Crystal, Symmetry, Case, Functional, Remark, Result, measured
GaAlSTeSe, P1, -, DFT-PBEsol, -, longitudinal acoustic velocity (polycrystalline average) 3.540 km s⁻¹; polycrystalline shear wave velocity 2.098 km s⁻¹; Debye temperature from elastic constants 233.9 K, -
CaLaAuCu, F-43m, -, DFT-r2SCAN, -, theoretical band gap 0.0 eV, -
Mg2Cd3S3Se2, R3m, -, BLYP, without LO-TO splitting, highest phonon wavenumber at q = 0 (without LO–TO splitting) 346 cm^-1, -
RbSe, Immm, -, GW (G0W0 from PBEsol), -, theoretical band gap 3.1 eV, -
ScInS2, P63/mmc, ε_biax = -4.5% in the (0001) plane, r²SCAN+rVV10, doubtful, theoretical smallest valence-to-conduction band gap at the same k-point 1.732 eV, -
ZnSnAs2, I-42d, on the lattice of ZnSnP2, DFT-HSE06, -, theoretical band gap 1.3 eV, "unstrained ZnSnAs2 (I-42d): band gap = 0.7 eV (polycrystal, thermal gap from Arrhenius slope of high-temperature conductivity)"
Rb5AuI4, I4/mmm, ε_biax = +1% in the (001) plane, PET-OMat-S (machine-learned potential), -, strain energy per atom 0.716 meV per atom; average in-plane stress (tensile positive) 0.217 GPa, -
WCu3, Pmm2, -, DFT-PBEsol, -, enthalpy of formation 0.3 eV/atom, -
BaGa2, Fd-3m, -, DFT-PBEsol, -, B_0 45 GPa, -
Sc3Co2Ga, P4/mmm, uniaxial strain ∥ [001]: -3.6%, optB86b-vdW, -, theoretical band gap 0.0 eV, -
LuAu2In2, I4/mmm, -, DFT-PBEsol, -, mean atomic volume 22 A^3/atom, -
CrCo2Zn, Fm-3m, -, DFT-r2SCAN, without LO-TO splitting, highest phonon wavenumber at q = 0 (without LO–TO splitting) 259 cm^-1, -
In2AlGaP2Sb2, Cm, -, TPSSh, -, theoretical band gap 0.9 eV, -
TlMgYCl6, P312, -, DFT-r2SCAN, -, enthalpy of formation -2.2 eV/atom, -
Al3As2Sb, I-4m2, ε_biax = +1.5% in the (110) plane, DFT-PBEsol, -, mean atomic volume 25 A^3/atom, -
Sc2SrSnO6, R3, lattice fixed to that of Sc2CaSnO6, DFT-PBEsol, -, static relative permittivity 15, -
tI16-B2CO, -, at 5 GPa, DFT-HSE06, -, theoretical band gap 4.2 eV, -
KNa2ZnH5, Immm, ε_biax = -0.5% in the (001) plane, WC, -, mean atomic volume 13 A^3/atom, -
SrAuP, Cmc21, -, DFT-PBEsol, -, a-axis length 5.976 Å; length of lattice vector b 7.664 Å; unit cell dimension c 6.246 Å; theoretical density 7.328 g/cc; average nearest-neighbor distance 2.613 Å; P–neighbour distance averaged over the 2 closest atoms 2.386 Å, -
SrLaLiSSe2, Cmcm, -, DFT-r2SCAN, -, m_e* 0.55 mₑ, -
Ba2NiCuAs2, P-6m2, -, DFT-PBEsol, -, "elastic tensor component C33 101.2 GPa; elastic tensor component C44 33.79 GPa; Drude ħω_p (rms average over x, y and z) 3.041 eV; ω_p (basal plane) 3.715 eV; direction-averaged ρλ 27.14 10⁻¹⁶ Ω m²; ρλ perpendicular to the c-axis 18.48 10⁻¹⁶ Ω m²", -
Al3InSi2O10, Pnn2, -, DFT-PBEsol, -, mean atomic volume 12 A^3/atom, -
HfTiSe2Te2, P-3m1, uniaxial strain ∥ [11-20]: +1%, rVV10, -, lowest q = 0 optical phonon frequency ν_opt (minus sign if imaginary) 26.42 cm^-1, -
Pd3Cd, R-3m, -, DFT-r2SCAN, -, a-axis length 5.641 Å; unit cell dimension c 6.903 Å; theoretical density 11.30 g/cc; average nearest-neighbor distance 2.819 Å; Cd–neighbour distance averaged over the 12 closest atoms 2.820 Å, -
Fe5Co3, R32, -, r²SCAN+rVV10, -, mean atomic volume 11 A^3/atom, -
Al2Se5, C2/m, uniaxial strain ∥ [010]: -1%, DFT (LDA), without LO-TO splitting, highest phonon wavenumber at q = 0 (without LO–TO splitting) 450 cm^-1, -
TiSn2Se6, C2/m, lattice fixed to that of ZrSn2Se6, r²SCAN+rVV10, -, DOS within ~0.2 eV of E_F 0.122 states/eV per atom, -
wurtzite ZnS, P63mc, +2% biaxial strain in the (10-10) plane, vdW-DF-cx, -, mean atomic volume 20 A^3/atom, unstrained ZnS (P63mc): volume = 19.81 Å³/atom (diffraction)
CeCuOSe, P4/nmm, -, DFT (LDA), -, net magnetization 0.2 μB per atom, -
K4H2ClBr, P2/m, ε_biax = +1.5% in the (001) plane, PBEsol+D3, -, strain energy per atom 0.897 meV per atom; average in-plane stress (tensile positive) 0.344 GPa, -
MgPtSi, F-43m, -, DFT-r2SCAN, -, theoretical density 7.886 g/cc; average nearest-neighbor distance 2.567 Å; a-axis length 5.929 Å; mean bond length between the Si site and its 4 nearest neighbours 2.567 Å, -
Ti4PtAg, P4/mmm, -, DFT-r2SCAN, -, mean atomic volume 17 A^3/atom, -